DFT results

At the PET-OMAD-S (machine-learned potential) level, Zr3MoSi2Ge2 (space group Pmm2) shows a mean atomic volume of 17.4 A^3/atom.
According to DFT-PBEsol, MgCd2Zn4O7 (space group Cm) (-1% biaxial strain in the (001) plane) has a mean atomic volume of 10.5 A^3/atom.
Experimentally, BaPbF6 (R-3m) has a volume of 15.08 Å³/atom (diffraction). At the DFT-r2SCAN level, BaPbF6 (space group R-3) shows a mean atomic volume of 15.1 A^3/atom.
Experiment gives unstrained ZnAs (Pbca) a volume of 19.46 Å³/atom (100 K, diffraction). According to PET-MAD-S 1.6 (machine-learned potential), orthorhombic ZnAs (-0.8% uniaxial strain along [010]) has a mean atomic volume of 19.3 A^3/atom.